TaMoS4 (P-6m2) / LDA / volume 17.4 Å³/atom
RhPtAl2 (P4/mmm), (001)-plane biaxial strain: -1.5% / PBEsol / strain normal to the (001) plane 1.542 %
TiCoNiAl (P4mm) / PBE / density of states within about 0.2 eV of the Fermi level 0.799 states/eV per atom / mean Fermi velocity 2.616 10⁵ m/s / spin polarisation near the Fermi level 9.05 % / largest spin moment on one atom 0.698 μB / Drude plasma energy (mean over directions) 3.864 eV / Drude plasma energy (in the basal plane) 3.940 eV
ScAgI4 (P2/m) / r2SCAN+rVV10 / formation energy -1.28 eV/atom
Sb2SSeTe, 2D sheet, ε_biax = +3% in plane / HSE06@PBE (remark: doubtful) / electron affinity 4.41 eV
Li3Ag3NAs (P3m1) / PBE / volume 15.3 Å³/atom
CsGe3P3 (Pmc2_1) / SevenNet-l3i5 (machine-learned potential) (remark: doubtful: it relaxed to a cell whose proportions differ from the given one's by over 8%) / formation energy -0.22 eV/atom
Mg3HgZn2O6 (P3m1) / PBE (remark: doubtful: it includes the strain energy of another functional's geometry) / formation energy -1.80 eV/atom
layered LiCoO2 / r2SCAN / bulk modulus 164 GPa; vs experiment: bulk modulus 149 GPa
Ta3Mo2C5 (Immm), (100)-plane biaxial strain: +2% / PBE / lattice constant a 3.086 Å / lattice constant b 4.526 Å / lattice constant c 16.05 Å / density 11.78 g/cm³ / mean distance to the nearest neighbour 2.220 Å / shortest distance from Ta to its first shell of neighbours 2.214 Å
FeCoPtNi (Pmmm), -1% uniaxial strain along [010] / LDA / calculated band gap 0.00 eV
Hg4Zn4S3Te5 (P3m1), uniaxially strained by +1.2% along [1-100] / PET-MAD-S 1.6+D3(BJ) (machine-learned potential) / energy relative to the unstrained cell 0.594 meV/atom / uniaxial stress, positive in tension 0.548 GPa
ordered Si0.5Ge0.5 (P6_3/mmc), under 2 GPa / PBEsol / volume 17.3 Å³/atom
double perovskite Ba2MgWO6 (Fm-3m), -3% uniaxial strain along [001] / PBE / static dielectric constant 24.2; vs experiment: unstrained Ba2MgWO6 (perovskite, Fm-3m): static permittivity 20 (ceramic, microwave frequency)
LaNbO4 (P-4m2), using the YNbO4 cell parameters / PBE / mean distance to the nearest neighbour 2.148 Å / mean distance from the La site to its 4 nearest neighbours 2.272 Å
Y2InN3 (P-3m1) / mBJ (remark: doubtful) / hole mass (harmonic mean over directions) 0.534 m_e
RuIrGeSi (P4mm), (001)-plane biaxial strain: -0.5% / PBEsol / volume 13.3 Å³/atom
L10 NiFe, (001)-plane biaxial strain: +0.5% / r2SCAN / density of states within about 0.2 eV of the Fermi level 0.630 states/eV per atom / mean Fermi velocity 4.820 10⁵ m/s / spin polarisation near the Fermi level -53.52 % / largest spin moment on one atom 2.923 μB / energy relative to the unstrained cell 0.150 meV/atom / mean in-plane stress, positive in tension 1.045 GPa; vs experiment: unstrained NiFe (alloy, Fm-3m): ordered moment 2.6 μB (for Fe, neutron diffuse scattering)
Ni2MnSn (Fm-3m), using the Ni2MnGa cell parameters / PBE / density of states within about 0.2 eV of the Fermi level 0.653 states/eV per atom / mean Fermi velocity 4.309 10⁵ m/s / spin polarisation near the Fermi level -30.56 % / largest spin moment on one atom 3.304 μB
LuMn2Si2 (I4/mmm) / MACE-MPA-0 (machine-learned potential) / formation energy -0.66 eV/atom
hexagonal close-packed Re, +3% equibiaxial strain in (11-20), other strain components zero / EAM (force field) / energy relative to the unstrained cell 69.13 meV/atom / mean in-plane stress, positive in tension 23.77 GPa
GeSi5 (P3m1) / LDA / volume 20.1 Å³/atom
LaTiBiO6 (P312) / r2SCAN (remark: doubtful: it includes the strain energy of another functional's geometry) / formation energy -2.57 eV/atom
Co3Ni2Si10 (C2/m), uniaxially strained by -2% along [100] / PET-OMat-S (machine-learned potential) / energy relative to the unstrained cell 2.868 meV/atom / uniaxial stress, positive in tension -3.589 GPa
Pb2TiTaO6 (P4/mmm) / MACE-MPA-0 (machine-learned potential) / lowest optical phonon at the zone centre (negative if imaginary) -36.26 cm⁻¹
NiPS3, 2D sheet, ε_biax = +3% in plane / PET-OMAD-S (machine-learned potential) (remark: without LO-TO splitting) / highest zone-center phonon frequency 498 cm-1
chalcopyrite AgGaSe2, uniaxially strained by +0.8% along [100] / PET-OMat-S (machine-learned potential) / volume 25.8 Å³/atom; vs experiment: unstrained AgGaSe2 (I-42d): volume 24.26 Å³/atom (diffraction)
CsRbSnF6 (P3m1) / LDA / calculated band gap 5.15 eV
MgMn6Sn6 (P6/mmm) / PBEsol / lattice constant a 5.363 Å / lattice constant c 8.793 Å / density 8.085 g/cm³ / mean distance to the nearest neighbour 2.708 Å / shortest distance from Mn to its first shell of neighbours 2.681 Å / longest distance from Mn to its first shell of neighbours 2.759 Å; vs experiment: a = 5.524, c = 9.037 Å (single crystal, XRD)
Si4CGe3 (Amm2), uniaxially strained by +1.6% along [010] / PBE+D3(BJ) / energy relative to the unstrained cell 2.442 meV/atom / uniaxial stress, positive in tension 2.556 GPa
Co3Bi2Te2 (C2/m) / PBE / density of states within about 0.4 eV of the Fermi level 0.882 states/eV per atom / spin polarisation near the Fermi level -20.02 % / largest spin moment on one atom 0.608 μB
MgCd5S6 (P3m1) / PBE+D3(BJ) / calculated band gap 1.39 eV